In the lab, Al2O3 (corundum, R-3c) shows a highest zone-centre phonon of 751 cm⁻¹ (ceramic, Raman backscattering).
Task: estimate the DFT (PBEsol) result for Al2O3 (R-3) (remark: without LO-TO splitting).
Answer: top zone-centre optical mode 727 cm⁻¹